Computed values

Ni<sub>2</sub>Si in Fm-3m
functional: r2SCAN meta-GGA
remark: without LO-TO splitting
ω<sub>max</sub>(Γ): 405 cm^-1

SnSiGe2 in R3m, +1.6% biaxial strain in the (0001) plane
functional: DFT-LDA
strain along the (0001) plane normal: -0.686 %

KLiTaNbO<sub>6</sub> in C2
functional: DFT (PBE)
remark: doubtful
m<sub>e</sub>*: 2.76 m₀

W<sub>4</sub>GeSi<sub>7</sub> in Pm, +1.8% shear strain between [100] and [010]
functional: DFT (PBE)
average nearest-neighbor distance: 2.607 angstrom
shortest W nearest-neighbour distance: 2.590 angstrom
longest W bond length in the first coordination shell: 2.709 angstrom

4H-SiC in P6<sub>3</sub>mc, at 5 GPa
functional: Tersoff (force field)
volume: 9.9 A^3/atom
measured: SiC (24-layer polytype, R3m) at ambient pressure: volume 10.37 Å³/atom (diffraction)

wurtzite AlSb in P6<sub>3</sub>mc
functional: DFT (PBE)
bulk elastic modulus: 49 GPa
measured: AlSb (zincblende, F-43m): bulk modulus 58.2 GPa

Mn4GaAlB4 in C2/m, +1.5% biaxial strain in the (010) plane, other dimensions held
functional: DFT (PBE)
remark: doubtful
strain-induced change in total energy: 6.083 meV atom⁻¹

GeNb3C3Sn in P3m1
functional: r2SCAN meta-GGA
calculated band-gap energy: 0.00 eV

BiGaO<sub>3</sub> in C2/m
functional: HSE06@PBE
calculated band-gap energy: 2.61 eV

m-HfO<sub>2</sub>
functional: PBE0@PBE
calculated band-gap energy: 6.59 eV
measured: band gap 6.0 eV (monoclinic, approximate)

Sr<sub>2</sub>ZrTiO<sub>6</sub> in P4/mmm
functional: DFT (PBEsol)
volume: 13.0 A^3/atom

CuO in P6<sub>3</sub>mc
functional: DFT-LDA
volume: 10.5 A^3/atom
measured: CuO (C2/c): volume 10.11 Å³/atom (diffraction)

BiSbSe2Te, sheet, -2% biaxial strain in its plane
functional: PET-OMat-S (machine-learned potential)
strain-induced change in total energy: 5.285 meV atom⁻¹
mean normal membrane stress (tension positive): -1.368 N/m

CoNi<sub>3</sub>Si<sub>2</sub> in Pmc2<sub>1</sub>, +4.5% shear strain between [100] and [010]
functional: r2SCAN meta-GGA
calculated band-gap energy: 0.00 eV

Hf<sub>3</sub>ZrS<sub>6</sub>Se<sub>2</sub> in Pm
functional: PBE+D3(BJ)
bulk elastic modulus: 39 GPa

Pt2Mo-type VNi<sub>2</sub> in Immm
functional: MS2
electronic density of states near the Fermi level (within about 0.2 eV): 0.836 states/eV per atom
avg. Fermi velocity v<sub>F</sub>: 3.534 10⁵ m/s

Ge<sub>2</sub>In<sub>2</sub>STe<sub>4</sub> in Cm
functional: r2SCAN meta-GGA
density: 5.652 g/cm³
average nearest-neighbor distance: 2.690 angstrom
cell length a: 13.52 angstrom
unit-cell edge length b: 5.898 angstrom
c-axis lattice parameter: 9.419 angstrom
β angle of the conventional unit cell: 134.1 deg

MnAu2 in I4/mmm, at 10 GPa
functional: DFT-LDA
magnetic moment per atom: 1.30 μB per atom
measured: MnAu2 (I4/mmm) at ambient pressure: saturation moment per atom 1.16 μB (in a saturating field, field-induced ferromagnetic state, above 20 kOe)

V<sub>3</sub>GeO<sub>8</sub> in C2
functional: r2SCAN meta-GGA
calculated E<sub>g</sub> sampled on the k-grid (possibly larger than the full-zone gap, set to 0 when less than 0.1 eV): 0.00 eV

CuCo<sub>4</sub>Ni<sub>3</sub> in P-4m2
functional: r2SCAN meta-GGA
magnetic moment per atom: 1.14 μB per atom

Pd<sub>2</sub>GeSi in Pmm2
functional: DFT (PBE)
electronic density of states near the Fermi level (within about 0.2 eV): 0.417 states/eV per atom
avg. Fermi velocity v<sub>F</sub>: 6.843 10⁵ m/s

ThCr2Si2-type LaCo2Si2 in I4/mmm
functional: DFT (PBE)
density: 6.445 g/cm³
average nearest-neighbor distance: 2.464 angstrom
cell length a: 3.975 angstrom
c-axis lattice parameter: 10.20 angstrom
mean distance between the silicon site and the 4 closest atoms: 2.294 angstrom
measured: a = 4.018, c = 10.08 Å (diffraction)

Sn<sub>2</sub>Si<sub>4</sub>C<sub>5</sub>Ge in P3m1, +1.5% biaxial strain in the (0001) plane
functional: DFT (PBE)
volume: 14.4 A^3/atom

HfSi4C3Ge2 in I-4m2, -2% uniaxial strain along [001]
functional: DFT (PBEsol)
electronic density of states near the Fermi level (within about 0.2 eV): 0.286 states/eV per atom
uniaxial tensile stress (negative in compression): -2.714 GPa

wolframite NiWO<sub>4</sub>, -1.5% biaxial strain in the (001) plane
functional: mBJ
magnetic moment per atom: 0.33 μB per atom

hexagonal BN, -1.5% biaxial strain in the (0001) plane
functional: GLLB-SC
calculated minimum direct energy gap: 6.519 eV
measured: BN (hexagonal (h-BN), P63/mmc): smallest direct gap 6.4 eV (film, 300 K, photocurrent spectroscopy)

Ni2Cu3Al in Pm, +2.4% biaxial strain in the (001) plane
functional: DFT (PBE)
volume: 12.4 A^3/atom

phenacite-type Ge<sub>3</sub>N<sub>4</sub>, +1.2% biaxial strain in the (0001) plane
functional: r2SCAN meta-GGA
m<sub>e</sub>*: 0.23 m₀

CsCu<sub>4</sub>Se<sub>3</sub> in P4/mmm
functional: r²SCAN+rVV10
remark: doubtful: it includes the strain energy of another functional's geometry
E<sub>f</sub>: -0.47 eV atom⁻¹

GaAlSb<sub>2</sub> in R3m
functional: DFT-LDA
calculated band-gap energy: 0.31 eV

W<sub>2</sub>Co<sub>2</sub>CuAl<sub>3</sub> in Pmmm, at 4 GPa
functional: DFT (PBE)
electronic density of states near the Fermi level (within about 0.2 eV): 0.758 states/eV per atom

Li<sub>2</sub>AgSn in Fm-3m
functional: DFT (PBEsol)
volume: 16.6 A^3/atom
measured: volume 17.68 Å³/atom (diffraction)